When the (001) surface of La$_{5}$CS$_{4}$ in No. 87 is calculated with r²SCAN, the E$_{ad}$ (intact N$_{2}$, r2SCAN) is -1.19 eV.

We ran r²SCAN on AlNiTb in No. 189 and found that its average volume per atom is 18.0 Å³ per atom. When AlNiTb (P-62m) is measured, the volume is 18.21 Å³/atom (diffraction).

We ran r2SCANh on ScBi$_{3}$O$_{6}$ in No. 148 and found that its net magnetic moment μ is 0.00 μB per atom.

We ran HSE06 on MgEr$_{2}$Se$_{4}$ in No. 62 (remark: 4f levels left out) and found that its computed E$_{g}$^dir is 2.89 eV and its computed E$_{gap}$ with SO coupling is 2.75 eV.

When the (011) surface of InNa$_{5}$S$_{4}$ in No. 11 is calculated with r²SCAN (remark: perhaps lowered by a distortion), the surface energy σ is 0.35 J/m^2.

We ran r²SCAN on the (001) surface of AlFe$_{6}$Ge in No. 123 and found that its surface energy σ is 1.95 J/m^2.

When VZr$_{15}$Si$_{16}$ in No. 8 is calculated with GGA-PBEsol, the bulk modulus K is 153 GPa.

When Tl2ZrSeS2 in P21/m is calculated with HSE06+D3, the net magnetic moment μ is 0.00 μB per atom.